Crystal  Space group  System  lab value  Theory  Volume [Å³ per atom]
Co4Ni  Immm  +2% biaxial strain in the (100) plane  -  EAM (force field)  11.9
Hf4VRuN4  Cm  -  -  HSE  12.4
Ta2Ru2SiGe  Pm  -  -  HISS  14.9
Cs2PbF2I4  I4/mmm  -  -  HSE  43.1
Ba3Sc2HfO9  P-3m1  +0.5% biaxial strain in the (0001) plane  -  SevenNet-0 (machine-learned potential)  15.0
WO3  P4/nmm  -  volume 13.83 Å³/atom (diffraction)  LDA  13.5
C8H12N4  P-1  -1.2% uniaxial strain along [001]  unstrained C8H12N4 (P-1): volume 9.86 Å³/atom (183 K, diffraction)  rVV10  9.2
CdOsCl6  R-3  -  -  SevenNet-0 (machine-learned potential)  24.3
In4CdS3  P2/c  -  -  PET-OMAD-S (machine-learned potential)  22.9
MoP  P-6m2  +1% biaxial strain in the (11-20) plane  unstrained MoP (P-6m2): volume 14.35 Å³/atom (diffraction)  GGA-PBEsol  14.3
In4NPAs2  P-4m2  -  -  r²SCAN  24.0
WGe2  I4/mmm  -  -  MACE-MPA-0 (machine-learned potential)  15.5
Y3Sb2Te  P-3m1  -  -  MACE-MPA-0 (machine-learned potential)  29.9
Nb3TaVN5  Cm  -1% biaxial strain in the (001) plane  -  r²SCAN  10.3
CSe2  P42/mnm  -  -  r²SCAN+D3(BJ)  30.7
Zr2TiRh3  Immm  +4.5% uniaxial strain along [001]  -  r²SCAN  17.3